DFT results

Sc2YGaN4 (Pmmm), O substituting for N (next to 2 Ga, 2 Sc and 2 Y), 1 in 16 by DFT-PBEsol => calculated largest energy gap near the Fermi level 0.519 eV, calculated energy gap between occupied and unoccupied states 0.000 eV
Cd₄S₃Se (Pmm2), neutral Se vacancy (V_Se), 32-atom host supercell by HSE06@PBE => calculated largest energy gap near the Fermi level 1.861 eV, calculated energy gap between occupied and unoccupied states 1.861 eV
GaAl₃N₄ (P3m1), neutral Al vacancy (V_Al) (site 3 of 3), 32-atom host supercell by hybrid DFT (HSE06) => calculated largest energy gap near the Fermi level 1.711 eV, calculated energy gap between occupied and unoccupied states 0.885 eV, total magnetic moment per cell 3 μ_B, maximum local spin moment 0.506 μ_B; vs lab value: Al0.75Ga0.25N (alloy, wurtzite, P63mc): band gap = 5.25 eV (film, 300 K, deep-UV photoluminescence)
Hf₂CoAuSn₂ (R3m) by DFT-PBE => calculated largest energy gap near the Fermi level 0.802 eV, calculated energy gap between occupied and unoccupied states 0.802 eV